DFT results

GaSnIO₆ (P312)
functional: evGW0@r2SCAN
calculated band-gap energy: 2.79 eV

Pb₂MgS₃ (P-3m1)
functional: r2SCAN0+SOC
volume per atom: 23.3 Å³ per atom

PbCdSnS₃ (P3m1), (0001) in-plane biaxial strain of +1.5%
functional: r²SCAN
strain energy per atom: 3.111 meV per atom
avg. in-plane stress (+ = tension): 1.396 GPa

La₂Ir₂Zn (Immm)
functional: LDA
remark: doubtful: it includes the strain energy of another functional's geometry
formation enthalpy: -0.61 eV/atom

Fe₃Pd₂ (I4/mmm)
functional: GGA-PBEsol
mass density: 9.903 g/cc
mean nearest-neighbour distance: 2.488 Å
mean Fe–neighbor distance (8 nearest neighbors): 2.479 Å

Mo₄SnPN₂ (P-6m2)
functional: AM05
volume per atom: 13.6 Å³ per atom

PbZnSSe (P3m1)
functional: GGA-PBEsol
Debye temperature from elastic constants: 214.1 K

CuZnVO₄ (Cmcm)
functional: GGA-PBEsol
remark: doubtful
effective mass of electrons: 5.04 mₑ

Sc2NiSb (Amm2)
functional: HSE
remark: without LO-TO splitting
maximum zone-center phonon frequency (no LO-TO splitting): 246 cm⁻¹

Ti8Fe2ZnCd (I4/mmm)
functional: r²SCAN
formation enthalpy: -0.12 eV/atom

Cd₃Hg₃Se₂Te₄ (Cm)
functional: r²SCAN
mean Te–neighbor distance (4 nearest neighbors): 2.833 Å

scheelite-type LuVO₄ (I4₁/a), shear strain of +3% between the [100] and [001] directions
functional: GGA-PBEsol
lowest zone-centre optic mode frequency (negative when imaginary): 109.3 cm⁻¹
direction-averaged optical dielectric constant: 5.343
orientationally averaged refractive index in the long-wavelength limit: 2.311

TiTa₅C₃ (R3)
functional: r²SCAN
formation enthalpy: -0.74 eV/atom

MgRuGa (Pmmm)
functional: HISS
remark: without LO-TO splitting
maximum zone-center phonon frequency (no LO-TO splitting): 313 cm⁻¹

TiPdGeSi (Pmn21)
functional: HSE
formation enthalpy: -0.49 eV/atom

LiPdH (P4/mmm)
functional: r2SCAN+SOC
formation enthalpy: -0.40 eV/atom

Mg₄CoPt₃Sb₄ (P-43m)
functional: PBEsol+DMFT
largest local d moment surviving at long times in the paramagnet: 0.267 μ_B
maximum instantaneous local moment of a d shell: 1.369 μ_B
effective mass enhancement: 1.218

Ca2SnO4 (Pbam)
functional: LDA
volume per atom: 12.6 Å³ per atom
experimental value: volume = 13.02 Å³/atom (diffraction)

CdSnSeO₆ (P312)
functional: SevenNet-l3i5 (machine-learned potential)
formation enthalpy: -1.02 eV/atom

BaPO3 (R3m)
functional: HSE
formation enthalpy: -2.37 eV/atom

CsZnI₃ (Cmc2₁), P = 3 GPa
functional: HSE
calculated band-gap energy: 3.90 eV

RbKBaSrI6 (R3)
functional: SCAN+rVV10
harmonic mean of the directional hole effective masses: 1.011 mₑ
formation energy referenced to the R3 phases of K₂BaSrI₆ and Rb₂BaSrI₆: 1.810 meV per atom

Ba₂SrMn₂O₈ (R-3m)
functional: r²SCAN
largest normal-mode wavenumber at the simulation cell's Brillouin-zone center: 874.4 cm⁻¹
largest local magnetic moment (spin contribution): 1.538 μ_B

tetragonal YNbO4 (I41/a)
functional: DD-RSH-CAM+SOC
calculated band-gap energy: 6.76 eV
experimental value: YNbO4 (C2/c): optical gap = 4.4 eV (at an unstated temperature, from Tauc plots of transmittance, on a single crystal)